## Ta2NbSbO10 (space group Amm2)
PET-MAD-S 1.6 (machine-learned potential) results
volume: 17.0 Å³ per atom

## hexagonal close-packed aluminum
EAM (force field) results
volume: 17.0 Å³ per atom
measured: Al (Fm-3m): volume = 16.41 Å³/atom (diffraction)

## Zr5CN4 (space group R-3m), pressure: 4 GPa
GGA-PBEsol results
volume: 11.8 Å³ per atom

## Mg6ZnO7 (space group R-3m), (10-10)-plane biaxial strain: -2.25%
rigid-ion Morse (force field) results
volume: 9.2 Å³ per atom

## Fe2PtNi (space group Pmmm), -1.2% [010] uniaxial strain
SevenNet-0 (machine-learned potential) results
volume: 12.2 Å³ per atom

## TaAlN2 (space group P-3m1)
GGA-PBE results
volume: 9.8 Å³ per atom

## In4PAsSb2 (space group R3m), +2% biaxial strain in the (0001) plane
GGA-PBEsol results
volume: 31.5 Å³ per atom

## Cd2SO (space group P4/mmm)
GGA-PBEsol results
volume: 16.4 Å³ per atom

## KAlRu2O6 (space group Imm2)
GGA-PBEsol results
volume: 10.7 Å³ per atom

## GeSi2N4 (space group Cc), (001)-plane biaxial strain: -1%
MACE-MPA-0 (machine-learned potential) results
volume: 10.2 Å³ per atom

## Ga4As (space group P-43m)
DFT-LDA results
volume: 20.6 Å³ per atom

## AgBiO2 (space group P4mm)
r²SCAN results
volume: 15.4 Å³ per atom

## InAgF2Cl2 (space group P4mm), at 2 GPa
PBE+D3(BJ) results
volume: 17.0 Å³ per atom

## zinc-blende BP (space group F-43m)
GFN1-xTB (tight binding) results
volume: 12.0 Å³ per atom
measured: volume = 11.77 Å³/atom (diffraction)

## TiTaCSi (space group R3m)
GGA-PBE results
volume: 13.6 Å³ per atom

## WMoO6 (space group P4mm), (001)-plane biaxial strain: +1%
r²SCAN results
volume: 14.2 Å³ per atom